formula & symmetry & case & experimental value & theory & theoretical minimum direct band gap [eV] \\
\hline
NaBaBi & P-62m & - & - & r2SCAN & 0.899 \\
trigonal ordered Sn$_{0.5}$Ge$_{0.5}$O$_{2}$ & P$\bar{3}$m1 & +2% (0001) biaxial strain & - & HSE06 & 2.527 \\
ZnCo2S4 & Fd-3m & - & - & PBEsol & 0.644 \\
wurtzite CdTe & - & - & CdTe (P63mc): band gap 1.47 eV (film, UV-Vis absorption) & HSE06@PBE & 1.450 \\
BiSb$_{3}$S$_{6}$ & - & free-standing 2D crystal & - & r2SCAN+rVV10 & 1.537 \\
trigonal Pb$_{2}$CaI$_{6}$ & P3m1 & +1.5% (0001) biaxial strain & - & LDA & 2.022 \\
trigonal InAl$_{2}$Sb$_{3}$ & P3m1 & - & - & GW (G₀W₀@PBE) & 0.967 \\
zinc-blende MgO & - & in the ZnO lattice & unstrained MgO (magnesia, Fm-3m): band gap 7.8 eV & PBEsol & 3.549 \\
YLuO3 & P3m1 & - & - & mBJ & 6.281 \\
Rb2NaYF6 & Fm-3m & on the lattice of Cs2NaYF6 & - & HSE06@PBE & 8.350 \\
hexagonal Ge$_{2}$Sb$_{2}$Te$_{5}$ & - & - & optical gap 0.5 eV (hexagonal) & LDA (VWN) & 0.412 \\
WMoS2Se2 & - & sheet, +0.8% biaxial strain in its plane & - & PBE & 1.529 \\
ZrGeO4 & Cmmm & - & - & GW (G₀W₀@PBE) & 2.618 \\
orthorhombic ordered GaP$_{0.5}$As$_{0.5}$ & Pmn2$_{1}$ & -1% (001) biaxial strain & GaP0.5As0.5 (alloy, F-43m): smallest direct gap 2.04 eV (polycrystal, 1e+17 carriers per cm³, 300 K, electroreflectance) & PBEsol & 1.084 \\
rhombohedral LiBiSn$_{2}$O$_{6}$ & R3 & under an applied pressure of 6 GPa & - & HSE06@PBE & 3.973 \\
rhombohedral Zr$_{3}$Ge$_{3}$N$_{8}$ & R3 & - & - & HSE06@PBE & 3.466 \\